compound  space group  case  functional  remark  result  experiment
monoclinic ZrO$_{2}$  -  (010)-oriented surface, 5.2 Å film  r²SCAN  -  conduction band minimum below the vacuum level 1.3 eV  ZrO2 (phase not stated): electron affinity 2.4 eV
CuPt-ordered AlGaAs2  R3m  (11-20) surface, 10.0 Å film  PET-OMAD-S (machine-learned potential)  -  surface energy per unit area 0.7 J m⁻²  -
CoCuFe$_{4}$O$_{8}$  F$\bar{4}$3m, cubic  -  MACE-MPA-0 (machine-learned potential)  -  aggregate shear-wave velocity V$_{S}$ 3.416 km s⁻¹; Debye temperature from elastic constants 509.4 K  -
La2MnCoSi2  P-4m2  -  WC  doubtful  density of electronic states g(E) within roughly 0.4 eV on either side of the Fermi level 0.843 states/eV per atom  -
GeSi$_{3}$C$_{3}$Sn  P3m1, trigonal  (11$\bar{2}$0)-oriented surface, 8.3 Å film  LDA  -  VBM depth below vacuum 4.7 eV  -
BiSb3Te6  Pm  sheet, 1 layer  r²SCAN+D4  -  theoretical direct band gap 1.066 eV  bulk BiSb3Te6 (alloy, R-3m): band gap 0.17 eV (FTIR absorption edge)
Sb4SeTe5  C2/m  (010) surface, 4.2 Å film  GGA-PBEsol  -  average nearest-neighbour interatomic distance 2.720 Å; slab thickness d between the centres of the outermost atoms 3.871 Å; shortest interatomic distance 2.615 Å  -
GeSiO$_{4}$  P2$_{1}$/c, monoclinic  -  PBE0+D3(BJ)  -  theoretical direct band gap 5.372 eV  -
211 MAX phase Zr$_{2}$AlC  -  (11$\bar{2}$0)-oriented surface, 4.9 Å film  r²SCAN  -  surface energy per unit area 2.1 J m⁻²  -
pyrite-type ZnSe$_{2}$  Pa$\bar{3}$, cubic  (110)-oriented surface, 6.7 Å film  GGA-PBE  -  conduction band minimum below the vacuum level 4.3 eV  -
Ga$_{4}$Al$_{2}$Sb$_{3}$As$_{3}$  Cm, monoclinic  -  GGA-PBEsol  -  mean atomic volume 26 Å^3/atom  -
InGa$_{2}$Al$_{3}$N$_{6}$  P3m1, trigonal  neutral Al vacancy (VAl) (site 3 of 3), 36-atom cell  GGA-PBEsol  doubtful: the moment doesn't fit the electron count, so bands are partly filled on this k-mesh  M$_{tot}$ per cell 2.362 Bohr magnetons; largest local magnetic moment (spin contribution) 0.418 Bohr magnetons  -
CoNiAs2  P-3m1  (11-20) surface, 7.2 Å film  GGA-PBE  -  density of electronic states g(E) within roughly 0.2 eV on either side of the Fermi level 0.625 states/eV per atom  -
Pt2SeTe3  Cm  (010) surface, 8.0 Å film  GGA-PBEsol  -  density of electronic states g(E) within roughly 0.2 eV on either side of the Fermi level 0.619 states/eV per atom  -
Sb$_{2}$Te$_{3}$  Pnma, orthorhombic  free-standing 2D crystal, 1 layer  PBE+D3(BJ)  -  VBM depth below vacuum 4.8 eV  -
InGaN$_{2}$  R$\bar{3}$m, rhombohedral  (11$\bar{2}$0)-oriented surface, 6.3 Å film  GGA-PBEsol  -  surface energy per unit area 1.4 J m⁻²  -
B$_{2}$CSe  R3m, rhombohedral  free-standing 2D crystal, 1 layer  GGA-PBE  doubtful: it includes the strain energy of another functional's geometry  formation energy from the elements 0.2 eV atom⁻¹  -
Hf$_{3}$GeO$_{8}$  P$\bar{4}$3m, cubic  neutral Hf vacancy (VHf), 24-atom cell, from the pure elements  GGA-PBEsol  doubtful: it includes the strain energy of another functional's geometry  E$_{f}$ 17.0 eV  -
TiSiO4  I41md  (110) surface, 8.8 Å film  RPBE  -  conduction band minimum below the vacuum level 5.3 eV  -
SnPtSe$_{4}$  C2/m, monoclinic  free-standing 2D crystal, 1 layer  rev-vdW-DF2  -  harmonic mean of the directional hole effective masses 0.422 mₑ  -
PtPd$_{3}$Ge$_{2}$Si$_{2}$  Pm, monoclinic  -  LDA  -  density of electronic states g(E) within roughly 0.4 eV on either side of the Fermi level 0.269 states/eV per atom  -
BN  Cmc2$_{1}$, orthorhombic  neutral B interstitial (B$_\text{i}$), under +1% of biaxial strain in the (11-20) plane, 32-atom cell  GGA-PBEsol  -  maximum host-atom displacement 0.732 Å  -
MnFe$_{5}$  P$\bar{3}$m1, trigonal  Cr-on-Fe substitution (CrFe) (next to 6 Fe and 2 Mn), 3.33% Cr  GGA-PBEsol  doubtful  unit cell dimension a 3.957 Å; c-axis lattice parameter 4.838 Å; average distance from the dopant site to its 8 nearest neighbors 2.422 Å; relative variation of the volume per atom 0.248 %  -
LiAl  I4$_{1}$/amd, tetragonal  Au-on-Li substitution (AuLi), under -0.75% of biaxial strain in the (001) plane, 1 in 16  GGA-PBEsol  -  density of electronic states g(E) within roughly 0.4 eV on either side of the Fermi level 0.185 states/eV per atom  -